DFT results

- monoclinic ordered HgSe0.75Te0.25 in No. 8: PBEsol shear modulus (Hill average) 13.39 GPa, Young's modulus (Hill average) 36.64 GPa, Poisson's ratio (Hill average) 0.369, longitudinal speed of sound in a polycrystal 2.833 km/s, transverse speed of sound in a polycrystal 1.292 km/s, elastic Debye temperature 139.2 K
- InAl3N3As in R3m, +1.5% biaxial strain in the (0001) plane: r2SCAN (remark: doubtful: the k-mesh, or the interpolation on it, may be too coarse; without LO-TO splitting) highest zone-center phonon 720 cm-1
- trigonal Ba2Ag in No. 164: PET-OMAD-S (machine-learned potential) volume 50 Å³/atom
- trigonal GeSi2 in No. 164, biaxial ε∥ = -0.5%, (0001) plane: HSE06 calculated band gap 1.1 eV
- CoIr7 in Fm-3m: PET-OMat-S (machine-learned potential) volume 14 Å³/atom
- Bi2Te3-type In2Te3: HSE06+D3(BJ) volume 29 Å³/atom [experiment: In2Te3 (F-43m): volume 35.18 Å³/atom (diffraction)]
- orthorhombic La2YHf in No. 47: PBEsol calculated band gap 0.0 eV
- CrVO4-type TlPO4: PBEsol shear modulus (Hill average) 34.34 GPa, Young's modulus (Hill average) 88.75 GPa, Poisson's ratio (Hill average) 0.292, longitudinal speed of sound in a polycrystal 4.310 km/s, transverse speed of sound in a polycrystal 2.336 km/s
- tetragonal SrGeP in No. 129: vdW-DF-cx (remark: doubtful: it includes the strain energy of another functional's geometry) formation energy -0.8 eV/atom
- BaHfBi2 in R-3m, +1% biaxial strain in the (0001) plane: LDA (VWN) density of states within about 0.2 eV of the Fermi level 0.255 states/eV per atom, mean Fermi velocity 5.242 10⁵ m/s
- BaZnAgGe2 in I-4m2: r2SCAN+D3(BJ) formation energy -0.4 eV/atom
- cubic CaCd3O4 in No. 221: PBEsol density of states within about 0.4 eV of the Fermi level 0.175 states/eV per atom, energy of mixing from CaO and CdO in the Fm-3m structure -13.76 meV/atom
- rhombohedral NaB2NbO6 in No. 148: HSE06 calculated smallest direct gap 5.151 eV
- tetragonal Sn2PbSSeTe in No. 107: LDA volume 27 Å³/atom
- hexagonal ZrGa2 in No. 191, [0001]–[11-20] shear strain: +1.5%: LDA lowest optical phonon at the zone centre (negative if imaginary) -26.35 cm⁻¹
- trigonal BaIn2H2 in No. 164: PBEsol lattice constant a 4.866 Å, lattice constant c 4.899 Å